* lithium platinum hydride (Li₂PtH₄) (space group #139): DFT (PBEsol) bulk modulus K 36 GPa
* TaMoN2 (space group P-3m1): PET-OMat-S (machine-learned potential) bulk modulus K 340 GPa
* 2H-WSSe: MACE-MPA-0+D3(BJ) (machine-learned potential) bulk modulus K 60 GPa
* ordered InTe₀.₅Se₀.₅ (space group #160): PBE+D3(BJ) bulk modulus K 25 GPa
* AgNiAl₃ intermetallic (space group #160): EAM (force field) bulk modulus K 97 GPa
* KPb2PCl2 (space group P-6m2): DFT (PBEsol) bulk modulus K 35 GPa
* InAlN2 (space group P3m1): CHGNet 0.3.0 (machine-learned potential) bulk modulus K 163 GPa
* indium aluminum phosphide (InAl₅P₆) (space group #8): PET-OMAD-S (machine-learned potential) bulk modulus K 79 GPa
* aluminum gallium nitride (Al₂GaN₃) (space group #156): DFT (PBEsol) bulk modulus K 197 GPa
* zinc-blende HfC (space group F-43m): PET-OMat-S (machine-learned potential) bulk modulus K 153 GPa; vs expt.: HfC (Fm-3m): bulk modulus = 242 GPa (room-temperature experiment of Brown et al. 1966)
* Ag₆InSn intermetallic (space group #123): PET-OMat-S (machine-learned potential) bulk modulus K 75 GPa
* palladium nickel germanide (Pd₅NiGe₃) (space group #38): MACE-MPA-0 (machine-learned potential) bulk modulus K 149 GPa